First-principles data

We ran PBE0@PBE on LaAlO₃ (LAO) (space group #140) (uniaxially strained by +2% along [001]) and found that its calculated bandgap energy is 5.67 eV. When unstrained LaAlO3 (rhombohedral perovskite, R-3c) is measured, the band gap is 5.5 eV (single crystal, 300 K, VUV optical absorption).

When SiGe (space group #8) is calculated with GW (G₀W₀@PBEsol), the calculated bandgap energy is 0.93 eV. When Si0.5Ge0.5 (alloy, amorphous) is measured, the optical gap is 1.45 eV (film, hydrogenated a-Si,Ge:H, about 50 at.% Ge, glow discharge, Tauc plot).

We ran SevenNet-l3i5 (machine-learned potential) on BaMn₂Bi₂ (space group #139) (+2.4% (100) biaxial strain) and found that its energy relative to the unstrained structure is 4.631 meV/atom and its mean in-plane stress σ_∥ (positive = tensile) is 1.083 GPa.

When CaAu2ZrS4 (space group Pc) is calculated with SevenNet-l3i5 (machine-learned potential), the lowest optical phonon frequency at Γ (imaginary shown as negative) is 31.94 1/cm.

We ran DFT (PBEsol) on ScGaN₂ (space group #166) (uniaxially strained by -0.75% along [0001]) and found that its hole conductivity effective mass (directional harmonic mean) is 0.620 m0.

When CdMnTe₂ (space group #65) is calculated with DFT (PBE), the calculated bandgap energy is 0.00 eV. Experimentally, CdMnTe2 (alloy, F-43m) has a band gap of 2.2 eV (293 K, optical absorption edge).

We ran DFT-LDA on Mg2CdZnO4 (space group P3m1) (at 3 GPa) (remark: doubtful) and found that its orientationally averaged electronic relative permittivity ε_r,∞ is 4.196.

We ran MACE-MPA-0 (machine-learned potential) on Ba₂TiPbO₆ (space group #38) (+0.75% (001) biaxial strain) and found that its mean atomic volume is 15.4 Å³/atom.

When Ba2PrSbO6 (space group Fm-3m) (+2.4% biaxial strain in the (110) plane) is calculated with SevenNet-l3i5 (machine-learned potential), the mean atomic volume is 17.0 Å³/atom.

We ran SCAN on La3YO6 (space group Pm) (-1.5% biaxial strain in the (001) plane, other dimensions held) and found that its calculated bandgap energy is 4.21 eV.

We ran SCAN on Ca2SeTe (space group R3m) and found that its ΔE_f is -1.74 eV/atom.

When LaFeRhGe₄ (space group #62) is calculated with DFT (PBE), the ΔE_f is -0.45 eV/atom.

We ran PET-MAD-S 1.6 (machine-learned potential) on Sr₂ZnMoO₆ (space group #225) (7.5 GPa) (remark: without LO-TO splitting) and found that its highest phonon wavenumber at q = 0 (without LO–TO splitting) is 874 1/cm.

We ran PET-OMat-S (machine-learned potential) on W₃Nb₅ (space group #35) (remark: without LO-TO splitting) and found that its highest phonon wavenumber at q = 0 (without LO–TO splitting) is 209 1/cm.

We ran DFT (r2SCAN) on RbHg₂AsSe (space group #119) and found that its ΔE_f is -0.39 eV/atom.

When Cs₂SnBr₃I₃ (space group #42) is calculated with PET-MAD-S 1.6+D3(BJ) (machine-learned potential), the mean atomic volume is 39.3 Å³/atom.

We ran DFT (PBE) on Zr₂Ti₃N₅ (space group #12) (-1.5% (001) biaxial strain) and found that its mean atomic volume is 10.5 Å³/atom.

We ran DFT (PBEsol) on CuAu-ordered copper indium sulfide (uniaxially strained by -2% along [100]) and found that its energy relative to the unstrained structure is 2.196 meV/atom and its stress along the uniaxial loading direction (positive for tension) is -1.620 GPa.

When Eu₂Fe₁₂As₄P₃ (space group #174) is calculated with PBE+U, the a is 9.465 Å and the unit-cell parameter c is 3.681 Å.

When InGaAl2S6 (space group Cm) is calculated with DFT (PBEsol), the crystal density is 3.545 g/cm^3, the nearest-neighbor distance averaged over all atoms is 2.303 Å, the a is 15.91 Å, the unit cell dimension b is 3.681 Å, the unit-cell parameter c is 7.052 Å and the conventional unit-cell parameter β is 102.2 deg.

When HfSn (space group #221) is calculated with DFT-LDA, the calculated bandgap energy is 0.00 eV.

We ran DFT (PBE) on MnFe₅Sn₂Ge₂ (space group #8) and found that its mean atomic volume is 14.9 Å³/atom.

We ran DFT (PBE) on Cr₃PtN (space group #221) (AFM, alternating (111) planes) and found that its magnetic moment is 0.00 Bohr magnetons per atom.

We ran GW (G₀W₀@PBE) on Hf₂TiSiO₈ (space group #119) and found that its calculated E_g (direct) is 6.138 eV.

When KBiRu₂O₆ (space group #123) is calculated with MACE-MPA-0 (machine-learned potential), the ΔE_f is -1.21 eV/atom.

We ran PW91 on MgNiO₂ (space group #166) (-1.2% (0001) biaxial strain) and found that its magnetic moment is 0.00 Bohr magnetons per atom.

We ran DFT (PBE) on PtPdNi₂ (space group #12) and found that its magnetic moment is 0.51 Bohr magnetons per atom.

When BaPbV2Se6 (space group P-6m2) (at 6 GPa) is calculated with DFT (PBEsol), the density of states within about 0.2 eV of the Fermi energy is 0.746 states/eV per atom, the degree of spin polarisation around E_F is 66.60 % and the highest spin magnetic moment among all atomic sites is 0.650 μ_B.

When R8 germanium (-0.75% (112̄0) biaxial strain) is calculated with DFT (PBEsol), the mean atomic volume is 20.4 Å³/atom. Measurements on unstrained Ge (Fd-3m) find a volume of 22.63 Å³/atom (diffraction).

When CoCuSi2 (space group Pmn21) (-2.25% biaxial strain in the (100) plane, other dimensions held) is calculated with DFT (PBE), the density of states within about 0.2 eV of the Fermi energy is 0.341 states/eV per atom and the energy relative to the unstrained structure is 14.17 meV/atom.

We ran MACE-MPA-0 (machine-learned potential) on In3PAs2 (space group I-4m2) and found that its modulus of rigidity (Hill average) is 23.10 GPa, its modulus of elasticity (Hill average) is 61.18 GPa, its single-crystal elastic constant C11 is 95.31 GPa, its single-crystal elastic constant C12 is 29.97 GPa, its single-crystal elastic constant C13 is 48.96 GPa and its single-crystal elastic constant C33 is 75.76 GPa.

When PbSi2CGe2 (space group P3m1) is calculated with DFT (PBEsol), the a is 3.218 Å, the unit-cell parameter c is 12.24 Å, the crystal density is 6.362 g/cm^3 and the nearest-neighbor distance averaged over all atoms is 2.270 Å.